compound & symmetry & case & method & volume per atom [A^3/atom] & measured \\
\hline
intermetallic AlRh$_2$Ni & P4/mmm & - & PET-OMat-S (machine-learned potential) & 13.0 & - \\
Sc$_3$AlO (scandium aluminum oxide) & Pm-3m & - & HSE06 & 16.6 & - \\
intermetallic SrMgIrGa & R3m & - & r2SCAN & 23.6 & - \\
PtNi$_2$Ge$_3$ (platinum nickel germanide) & P4/mmm & - & r²SCAN+rVV10 & 13.6 & - \\
Na$_2$CdSnSe$_4$ (sodium cadmium tin selenide) & I-4 & - & r2SCAN & 30.6 & - \\
LiO (lithium oxide) & P4$_2$/mnm & (001) in-plane biaxial strain of -3% & HSE06 & 9.3 & unstrained LiO (P63/mmc): volume 8.47 Å³/atom (diffraction) \\
LaYV2O8 & I-4m2 & at 9 GPa & PBEsol & 13.2 & - \\
NaLiSrSiO$_4$ & I-4 & (001) in-plane biaxial strain of -1% & AM05 & 12.0 & - \\